Calculated properties

Crystal  Symmetry  Case  Method  Result  experimental value
hexagonal AlBa6SbAs  P-6  -  PET-OMat-S (machine-learned potential)  incompressibility 22 GPa  -
NbNiMo4  Cmmm  on the lattice of NbWMo4  SevenNet-0 (machine-learned potential)  Hill-averaged shear modulus GH 42.97 GPa; E_Hill 117.6 GPa; Poisson's ratio (Hill) 0.368; longitudinal wave speed cL in a polycrystal 4.768 km/s; transverse acoustic velocity vT in polycrystalline form 2.179 km/s; Debye temperature from elastic constants 288.0 K  -
tetragonal Ta7Ge  I4/mmm  -  PET-OMat-S (machine-learned potential)  frequency of the lowest Γ-point optical mode (negative values denote imaginary frequencies) 60.75 1/cm  -
orthorhombic Ni5Co2Mn  Cmmm  -  DFT (PBEsol)  volume per atom 10.6 A^3/atom  -
tetragonal In5RuSc  P4/mmm  -  r2SCAN meta-GGA  volume per atom 21.8 A^3/atom  -
orthorhombic Ni2PdB  Cmcm  under biaxial strain of +1% in the (001) plane, other dimensions fixed  DFT (PBEsol)  D(E) averaged from about 0.2 eV below to about 0.2 eV above EF 0.648 states/eV per atom; E_strain 3.197 meV atom⁻¹; mean in-plane stress (negative in compression) 4.973 GPa  -
C12H11Cl3CoN6  P-1  -  optB86b-vdW  largest local magnetic moment (spin contribution) 2.410 μ_B  -
tetragonal V2MgO4  I4_1/amd  P = 10 GPa  PBEsol+SOC  largest local magnetic moment (spin contribution) 1.522 μ_B; largest orbital moment magnitude on any atom 0.046 μ_B  V2MgO4 (I41/amd) at ambient pressure: ordered moment 0.7 μB (for V, neutron diffraction)
cubic TlAgRb2F6  Fm-3m  -  HSE06 hybrid DFT  calculated Eg (direct) 1.940 eV  -
orthorhombic Ir4RuSi5  Cmmm  -  PET-OMat-S (machine-learned potential)  volume per atom 13.3 A^3/atom  -
Mg3Cd3S4Se2  P3m1  -  HSE06 hybrid DFT  length of lattice vector a 4.158 angstrom; lattice constant c 20.23 angstrom; mass per unit volume 3.816 g/cc; mean NN distance 2.522 angstrom; min. Mg–1NN distance 2.452 angstrom; maximum first-shell Mg–neighbour separation r_max 2.580 angstrom  -
monoclinic GaN4  C2/m  -  PET-OMat-S (machine-learned potential)  Hill-averaged shear modulus GH 53.55 GPa; E_Hill 136.5 GPa; Poisson's ratio (Hill) 0.274; longitudinal wave speed cL in a polycrystal 6.372 km/s; transverse acoustic velocity vT in polycrystalline form 3.553 km/s; Debye temperature from elastic constants 549.5 K  -